compound; symmetry; case; method; remark; result; lab value
Si-I(110) surface; -; 7.7 Å film, hydrogen-capped; rSCAN; -; ionization energy 4.94 eV; -
Ga3InS4; P3m1, #156; Sb incorporated on the S sublattice (SbS) (site 1 of 4), 1 in 16; LDA; doubtful: the moment doesn't fit the electron count, so bands are partly filled on this k-mesh; "net spin moment of the cell 0.556 μB; largest spin moment on one atom 0.140 μB"; -
rutile SnO2; P42/mnm; neutral O vacancy, 24-atom cell, Sn-rich; PBEsol; -; formation energy 1.49 eV; -
zinc-blende AlP; F-43m; -; HSE06@PBE; -; calculated smallest direct gap 3.953 eV; smallest direct gap 3.63 eV (zincblende, at zone centre, extrapolated to 0 K)
Zr3HfSi4S4; I4mm, #107; Cl incorporated on the S sublattice (ClS) (next to 5 Zr), 1 in 8; LAK; -; calculated gap between filled and empty levels 0.000 eV; -
cubic GaSb; -; -; PBE; -; "lattice constant a 6.212 Å; density 5.307 g/cm³; mean distance to the nearest neighbour 2.690 Å; shortest distance between two atoms 2.690 Å"; a = 6.096 Å (300 K), density 5.619 g/cm³ (sphalerite)
Rh2LaB2C; I4/mmm, #139; Lu incorporated on the La sublattice (LuLa), 1 in 5; SCAN; -; density of states within about 0.4 eV of the Fermi level 0.330 states/eV per atom; -
Laves phase RbBi2; -; K on the Rb site, 1 in 8; r²SCAN; -; "lattice constant a 9.612 Å; mean distance from the doped site to its 16 nearest neighbours 4.012 Å; change in volume per atom -0.391 %"; -
Ga4Ni3(001) surface; C2/m, #12; 13.9 Å film; PBE; -; work function 4.34 eV; -
ZrHfS4; P2/m, #10; 2D slab, 1 layer; PBEsol; -; ionization energy 6.36 eV; -
AlSc4YN6; Pm, #6; -; PET-MAD-S 1.6+D3(BJ) (machine-learned potential); -; "transverse speed of sound in a polycrystal 5.527 km/s; elastic Debye temperature 807.9 K"; -
MoN; P63/mmc; neutral B interstitial, 32-atom cell; PBEsol; -; largest shift of a host atom 0.983 Å; -
SiC; C2/m; (100) surface, 10.0 Å film; r²SCAN+D3(BJ); -; electron affinity 3.36 eV; SiC (4H, P63mc): electron affinity 3.2 eV
TiZrSr2O6(100) surface; I4/m, #87; 8.4 Å film; PBEsol; -; electron affinity 3.12 eV; -
Zn3O2S(100) surface; Imm2, #44; 3.5 Å film; PBE; -; "mean distance to the nearest neighbour 1.957 Å; distance between the film's outermost nuclei 3.278 Å; shortest distance between two atoms 1.894 Å"; -
CaZn2Pd3; P6/mmm; -; PBE; -; density of states within about 0.4 eV of the Fermi level 0.345 states/eV per atom; -
pyrite-type IrO2; -; -; PBEsol; -; volume 9.6 Å³ per atom; IrO2 (P42/mnm): volume 10.68 Å³/atom (diffraction)
Al3InP2AsSb; Pmm2; -; PBEsol; -; "density 3.893 g/cm³; mean distance to the nearest neighbour 2.452 Å; lattice constant a 4.085 Å; lattice constant b 8.192 Å; lattice constant c 5.792 Å; mean distance from In to its 4 nearest neighbours 2.590 Å"; -
Li; Im-3m; (110) surface, 9.7 Å film; PBE; -; work function 3.29 eV; Li (bcc, Im-3m): work function 2.9 eV (polycrystal, field emission)
Sn5SiGe6; P31m, #157; -; r²SCAN; -; formation energy 0.05 eV per atom; -
Al3Ga2InAs6; Pm, #6; Zn incorporated on the Ga sublattice (ZnGa) (site 1 of 2), 1 in 4; PBEsol; -; "lattice constant a 7.030 Å; lattice constant b 4.041 Å; lattice constant c 9.991 Å; mean distance from the doped site to its 4 nearest neighbours 2.447 Å; change in volume per atom -0.509 %"; -
CaGe2(10-10) surface; P63mc, #186; 10.4 Å film; PBEsol; -; work function 3.61 eV; -
anti-NiAs-type NbN; -; -; PBE; -; density of states within about 0.4 eV of the Fermi level 0.203 states/eV per atom; -
Li4Ag2InBi; R3m; (11-20) surface, 4.6 Å film; PBEsol; -; "mean distance to the nearest neighbour 2.723 Å; distance between the film's outermost nuclei 2.799 Å; shortest distance between two atoms 2.684 Å"; -
TiZrBa2O6; P4mm, #99; N incorporated on the O sublattice (NO) (next to 1 Ti and 1 Zr), 16.7% N; r²SCAN; -; "net spin moment of the cell 1 μB; largest spin moment on one atom 0.549 μB"; -
β-Zn2BaP2; -; -; revPBE; doubtful: it includes the strain energy of another functional's geometry; formation energy -0.61 eV per atom; -
Ga5NP3As; Imm2; (100) surface, 3.8 Å film; r²SCAN+D4; -; electron affinity 4.26 eV; -
Sn2AuPd2(11-20) surface; P3m1, #156; 4.4 Å film; PBEsol; -; density of states within about 0.2 eV of the Fermi level 0.507 states/eV per atom; -
GaIn2N3; P3m1, #156; neutral vacant In site (VIn) (site 1 of 4), 36-atom cell; HSE06; -; "calculated widest gap near the Fermi level 0.764 eV; calculated gap between filled and empty levels 0.764 eV; net spin moment of the cell 2.999 μB; largest spin moment on one atom 0.531 μB"; -
Mo4ZrHf; F-43m, #216; neutral vacant Mo site (VMo), 24-atom cell; PBEsol; -; "mean outward shift of the defect site's first shell of neighbours -0.118 Å; largest shift of a host atom 0.122 Å"; -
In2SeS; Pmn21, #31; -; PBE; without LO-TO splitting; highest zone-center phonon 298 cm⁻¹; -
TaNbP2; Pmm2; (110) surface, 10.5 Å film; PBEsol; doubtful; density of states within about 0.2 eV of the Fermi level 0.358 states/eV per atom; -